Simulation summary

Calculations on Al₃NiCuIrY₃ in P-6, #174 with SevenNet-0 (machine-learned potential) yield a volume of 19 Å³/atom. Calculations on Al₂In₄P₅As in P3m1, #156 ((0001)-plane biaxial strain: -1.6%) with GFN1-xTB (tight binding) yield a volume of 24 Å³/atom. With MS0, we obtain for PbZn2S3 in P3m1 a volume of 24 Å³/atom. With r²SCAN, we obtain for VLuNO in P4/mmm, #123 ((001)-plane biaxial strain: +1.5%) a volume of 12 Å³/atom. With PET-MAD-S 1.6+D3(BJ) (machine-learned potential), we obtain for ZrBa₆O₈ in Fm-3m, #225 a volume of 21 Å³/atom. Calculations on Ta2Co7 in C2/m with r²SCAN yield a volume of 12 Å³/atom. Calculations on CaIn2S4 in R3m with rev-vdW-DF2 yield a volume of 26 Å³/atom. When CaIn2S4 (Fd-3m) is measured, the volume is 22.33 Å³/atom (diffraction). With r²SCAN, we obtain for Hf4TeSe3 in C2 a volume of 20 Å³/atom.